Simulation summary

compound; space group; system; experiment; theory; remark; average volume per atom [A^3/atom]
hexagonal YAgSn intermetallic; P63mc; biaxially strained by +1.2% in the (0001) plane; -; SevenNet-0 (machine-learned potential); -; 24.4
monoclinic magnesium lead zinc telluride (Mg2PbZnTe4); Pm; -; -; DFT-PBEsol; -; 32.8
monoclinic Mn4FeGa intermetallic; C2/m; -; -; PET-OMat-S (machine-learned potential); -; 12.0
monoclinic CdSbSe2Cl; C2/m; -; -; DFT-HSE06; -; 27.5
orthorhombic PtCuAl2 intermetallic; Cmme; -; -; N12; -; 13.7
NaCaSbCl6; P312; -; -; MACE-MPA-0+D3(BJ) (machine-learned potential); -; 27.6
rhombohedral vanadium chromium germanide (V6CrGe); R-3; -; -; DFT-PBEsol; -; 12.9
PdCo3SiGe3; Cm; -2.4% biaxial strain in the (100) plane; -; DFT-PBEsol; -; 13.0
cubic Pt2In intermetallic; Fm-3m; under 15 GPa; -; r2SCAN+SOC; -; 17.8
orthorhombic HgZnCdMgSe4; Pmm2; -; -; DFT-PBEsol; -; 26.3
tetragonal NiSr3N2O; P4/mmm; -; -; SOGGA; not the ground state; 17.4
monoclinic tin niobate (SnNb2O6); C2/c; biaxially strained by +3% in the (001) plane; unstrained SnNb2O6 (C2/c): volume = 12.87 Å³/atom (diffraction); PET-MAD-S 1.6 (machine-learned potential); -; 13.5
tetragonal Ga2Ir4Sr4SiGe; I4mm; under uniaxial strain of +2.4% in the [100] direction; -; PET-OMAD-S (machine-learned potential); -; 22.7
tetragonal tungsten arsenide (W3As4); I4/mmm; -; -; DFT-r2SCAN; -; 16.2
orthorhombic AlMg2SbN4; Pmn21; under uniaxial strain of -0.75% in the [001] direction; -; PET-OMat-S+D3(BJ) (machine-learned potential); -; 12.5
tetragonal ordered MgSe0.5S0.5; P-4m2; -; -; mBEEF; -; 24.3
trigonal CdHgSeTe; P3m1; -; -; DFT-r2SCAN; -; 32.4
monoclinic barium titanium tin oxide (Ba2Ti2SnO8); C2/m; -; -; DFT-r2SCAN; -; 15.1
AlB2-type tungsten diboride; -; -; volume = 8.03 Å³/atom (diffraction); DFT-r2SCAN; -; 8.7
orthorhombic PtCu5Al6 intermetallic; Cmmm; -; -; DFT-PBEsol; -; 13.1
tetragonal Ru4FeAl3 intermetallic; P4/mmm; under uniaxial strain of -1.5% in the [001] direction; -; PET-OMat-S (machine-learned potential); -; 13.3
ScNiBi2; P4/nmm; at 0.5 GPa; -; DFT-PBEsol; -; 21.5
triclinic Ta2Sc2BC2; P1; -; -; DFT-r2SCAN; -; 14.0
orthorhombic ordered Mg0.2Zn0.8O; Immm; biaxially strained by +1% in the (001) plane; -; DFT-r2SCAN; -; 9.8
orthorhombic zirconium cobalt silicide (ZrCoSi); Pnma; biaxially strained by +1.5% in the (100) plane; -; HISS; -; 14.7
Nb6Re; R-3; -; -; DFT-PBEsol; -; 16.9
orthorhombic Zn2SbPO6; Cmcm; -; -; PET-OMat-S (machine-learned potential); -; 12.8
Pb2SnSiP4; I-4; -; -; SCAN+rVV10; -; 24.6
tetragonal VAu7 intermetallic; I4/mmm; -; -; DFT-r2SCAN; -; 17.3
monoclinic Ga2B3N5; Cm; biaxially strained by +1.5% in the (010) plane; -; DFT-HSE06; -; 8.0
monoclinic SnAg2SbBi2; Cm; -; -; DFT-HSE06; -; 27.7
CuMn2Se4; Fd-3m; spins parallel; -; DFT-r2SCAN; doubtful; 20.4